Computed values

Crystal & Space group & Case & Theory & Mean atomic volume [Å³ per atom] & observed \\
\hline
rhombohedral zinc germanium nitride & R3m & - & GGA-PBE & 12.1 & ZnGeN2 (Pna21): volume 11.40 Å³/atom (diffraction) \\
tetragonal Ca$_2$NbSnO$_6$ & I4/m & P = 2.5 GPa & r²SCAN & 12.5 & - \\
ZrTi3N4 & Cmmm & +2% uniaxial strain along [100] & CHGNet 0.3.0 (machine-learned potential) & 10.4 & - \\
Chevrel-phase Mo$_6$InSe$_8$ & - & - & PET-OMat-S (machine-learned potential) & 21.4 & - \\
rhombohedral In$_5$P$_3$As$_2$ & R3m & - & PET-OMat-S (machine-learned potential) & 27.7 & - \\
rhombohedral MgZr$_4$O$_8$ & R$\bar{3}$m & - & GGA-PBEsol & 13.7 & - \\
W3TaS4Se4 & P-6m2 & - & PBE+D3(BJ) & 18.9 & - \\
tetragonal iron oxyfluoride & P4$_2$/m & - & PBE+U & 11.3 & - \\